When CsNaPdSb2 [Cmcm] is calculated with HSE, the theoretical least direct gap is 1.08 eV, the theoretical band gap with spin-orbit coupling is 1.04 eV and the theoretical least direct gap with spin-orbit coupling is 1.08 eV.

We ran HSE on RbCu2Br3 [Cmcm, orthorhombic] and found that its theoretical least direct gap is 3.40 eV and its theoretical band gap with spin-orbit coupling is 3.38 eV.

When RaTa2V2O11 [R-3m, rhombohedral] is calculated with HSE, the theoretical least direct gap is 4.10 eV, the theoretical band gap with spin-orbit coupling is 4.00 eV and the theoretical least direct gap with spin-orbit coupling is 4.00 eV.

We ran HSE on Ca2P2Se6 [R-3, rhombohedral] and found that its theoretical least direct gap is 3.28 eV and its theoretical band gap with spin-orbit coupling is 3.23 eV.

When Tl2US3 [P21/m, monoclinic] is calculated with HSE, the theoretical least direct gap is 2.19 eV.

When KTl2F3 [Immm, orthorhombic] is calculated with HSE, the theoretical least direct gap is 3.83 eV, the theoretical band gap with spin-orbit coupling is 3.61 eV and the theoretical least direct gap with spin-orbit coupling is 3.62 eV.

When cubic trimagnesium dinitride is calculated with HSE, the theoretical least direct gap is 2.75 eV and the theoretical band gap with spin-orbit coupling is 2.74 eV. In the lab, it shows a band gap of 2.8 eV (anti-bixbyite) and a band gap of 2.8 eV.

When BaCa2BiAs [P4mm, tetragonal] is calculated with HSE, the theoretical least direct gap is 1.90 eV, the theoretical band gap with spin-orbit coupling is 1.40 eV and the theoretical least direct gap with spin-orbit coupling is 1.46 eV.